GGA-PBEsol gives YAsTeSe [R3m] a volume of 26 Å^3/atom.
PET-MAD-S 1.6 (machine-learned potential) predicts that Si2CGe [#6] ((001) in-plane biaxial strain of -0.75%) has a volume of 15 Å^3/atom.
rev-vdW-DF2 gives MoSnS4 [#156] a volume of 20 Å^3/atom.
GGA-PBEsol gives ordered Mg0.5Zn0.5Te [#166] a volume of 24 Å^3/atom.
GGA-PBE predicts that ordered Ta0.5Nb0.5N [#51] (uniaxial strain ε = +0.5% along [010]) has a volume of 11 Å^3/atom.
PET-OMAD-S (machine-learned potential) predicts that ZnMg2O3 [#12] ((010) in-plane biaxial strain of -2%) has a volume of 9 Å^3/atom.
r²SCAN predicts that ordered ScGa0.5Al0.5O3 [#187] (uniaxial strain ε = -1.5% along [1-100]) has a volume of 11 Å^3/atom.
GGA-PBE gives hcp Li a volume of 20 Å^3/atom. In the lab, it shows a volume of 21.34 Å³/atom (78 K, diffraction).